Calculations on the Zr_In defect (6-fold site) in trigonal Pt2In3 in P-3m1, no. 164 (substitution level 1/18) with r2SCAN yield an a of 4.586 Å, a unit-cell parameter c of 5.569 Å, a mean dopant–neighbour distance over the 6 closest atoms of 2.772 Å and a volumetric strain based on volume per atom of 0.487 %. With HSE06, we obtain for the Te_Sc defect in wolframite-type scandium orthotantalate in P2/c, no. 13 (substitution level 1/8) an a of 4.864 Å, a lattice parameter b of 5.700 Å, a unit-cell parameter c of 5.133 Å, a mean dopant–neighbour distance over the 6 closest atoms of 2.292 Å and a volumetric strain based on volume per atom of 2.009 %. With r2SCAN, we obtain for monoclinic AuZn5 in P21/m, no. 11 an a of 3.917 Å, a lattice parameter b of 7.999 Å, a unit-cell parameter c of 5.734 Å, a crystal density of 9.742 g/cm^3, an average nearest-neighbor distance ⟨dNN⟩ of 2.628 Å and an interaxial angle β in the conventional cell of 96.19 degrees. With r2SCAN, we obtain for rhombohedral NbAl17 in R3m, no. 160 an a of 8.420 Å and a unit-cell parameter c of 14.05 Å. Calculations on monoclinic ordered Sn0.1875Ge0.8125 in Cm, no. 8 with r2SCAN yield an a of 7.149 Å, a lattice parameter b of 4.128 Å and a unit-cell parameter c of 27.33 Å. With r2SCAN, we obtain for triclinic AgZn3GaS5 in P1, no. 1 an a of 6.337 Å, a lattice parameter b of 6.670 Å and a unit-cell parameter c of 10.19 Å. Calculations on the Cd_Al defect (site 1 of 3) in orthorhombic GaAl5As6 in C222, no. 21 (substitution level 1/10) with r2SCAN yield an a of 5.670 Å, a lattice parameter b of 17.32 Å, a unit-cell parameter c of 5.678 Å, a mean dopant–neighbour distance over the 4 closest atoms of 2.616 Å and a volumetric strain based on volume per atom of 1.620 %. With r2SCAN, we obtain for the Bi_Sb defect (4-fold site) in orthorhombic BaPdZnSb2 in Cmme, no. 67 (substitution level 1/12) an a of 6.805 Å, a lattice parameter b of 6.809 Å, a unit-cell parameter c of 10.99 Å, a mean dopant–neighbour distance over the 4 closest atoms of 2.829 Å and a volumetric strain based on volume per atom of 0.630 %. With r2SCAN, we obtain for monoclinic Pt4Cu3Al in C2/m, no. 12 an a of 5.621 Å, a lattice parameter b of 5.617 Å and a unit-cell parameter c of 7.433 Å. With r2SCAN, we obtain for orthorhombic In2AlP3 in C2221, no. 20 an a of 5.765 Å, a lattice parameter b of 17.24 Å and a unit-cell parameter c of 5.755 Å. Calculations on trigonal ordered GaTe0.625S0.375 in P3m1, no. 156 with r²SCAN+D3(BJ) yield an a of 3.901 Å and a unit-cell parameter c of 32.76 Å. With r2SCAN, we obtain for the S_Te defect in tetragonal Cu2ZnAlTe4 in I-42m, no. 121 (substitution level 1/16) an a of 5.902 Å, a unit-cell parameter c of 12.14 Å, a mean dopant–neighbour distance over the 4 closest atoms of 2.328 Å and a volumetric strain based on volume per atom of -2.289 %. Calculations on the Ge_Ga defect in rhombohedral ordered In0.5Ga0.5MnO3 in R3, no. 146 (substitution level 1/4) with r2SCAN yield an a of 5.133 Å, a unit-cell parameter c of 14.05 Å, a mean dopant–neighbour distance over the 6 closest atoms of 1.924 Å and a volumetric strain based on volume per atom of 0.487 %. With PBEsol, we obtain for monoclinic LiTbCu2P2 in C2/m, no. 12 an a of 6.810 Å, a lattice parameter b of 3.932 Å and a unit-cell parameter c of 6.472 Å. With r2SCAN, we obtain for the Cd_Tl defect (8-fold site) in rhombohedral Pd3Tl2S2 in R-3m, no. 166 (substitution level 1/8) an a of 5.871 Å, a unit-cell parameter c of 14.11 Å, a mean dopant–neighbour distance over the 8 closest atoms of 2.928 Å and a volumetric strain based on volume per atom of -0.877 %. Calculations on AgNCO in Cmcm with r²SCAN+D3(BJ) yield an a of 3.689 Å, a lattice parameter b of 10.93 Å and a unit-cell parameter c of 5.826 Å. Experiment gives it a = 3.88, b = 10.752, c = 5.804 Å (crystal structure redetermination, on the paper's own axes). With HSE06, we obtain for the Ge_Bi defect (site 2 of 2) in triclinic bismuth orthotantalate (BiTaO4) in P-1, no. 2 (substitution level 1/4) an a of 5.516 Å, a lattice parameter b of 7.676 Å, a unit-cell parameter c of 7.876 Å, a mean dopant–neighbour distance over the 7 closest atoms of 2.433 Å and a volumetric strain based on volume per atom of -0.456 %. Calculations on the Sb_P defect (site 1 of 4) in monoclinic Ga7N2P4As in Cm, no. 8 (substitution level 1/12) with r2SCAN yield an a of 6.456 Å, a lattice parameter b of 3.729 Å, a unit-cell parameter c of 21.43 Å, a mean dopant–neighbour distance over the 4 closest atoms of 2.526 Å and a volumetric strain based on volume per atom of 1.983 %. Calculations on trigonal ordered In0.875Ga0.125Se0.75S0.25 in P3m1, no. 156 with r²SCAN+D3(BJ) yield an a of 3.948 Å and a unit-cell parameter c of 33.42 Å. With r2SCAN, we obtain for the Al_Sn defect in monoclinic Ba2ZnSn in P21/m, no. 11 (substitution level 1/8) an a of 7.069 Å, a lattice parameter b of 4.838 Å, a unit-cell parameter c of 9.460 Å, a mean dopant–neighbour distance over the 2 closest atoms of 2.759 Å and a volumetric strain based on volume per atom of -0.340 %. Calculations on tetragonal Mg6CoNiO8 in P4/mmm, no. 123 with r2SCAN yield an a of 4.187 Å and a unit-cell parameter c of 8.442 Å. Calculations on the Si_As defect in rhombohedral K3Ag3As2 in R-3m, no. 166 (substitution level 1/8) with r2SCAN yield an a of 5.974 Å, a unit-cell parameter c of 21.51 Å, a mean dopant–neighbour distance over the 3 closest atoms of 2.501 Å and a volumetric strain based on volume per atom of 0.012 %. With r2SCAN, we obtain for the As_Te defect in monoclinic Cu2CdSiS2Te2 in C2, no. 5 (substitution level 1/8) an a of 12.28 Å, a lattice parameter b of 5.752 Å, a unit-cell parameter c of 5.776 Å, a mean dopant–neighbour distance over the 4 closest atoms of 2.424 Å and a volumetric strain based on volume per atom of -1.515 %. Calculations on tetragonal CaPd4Ge2 in P42/mnm, no. 136 with r2SCAN yield an a of 7.917 Å and a unit-cell parameter c of 3.838 Å.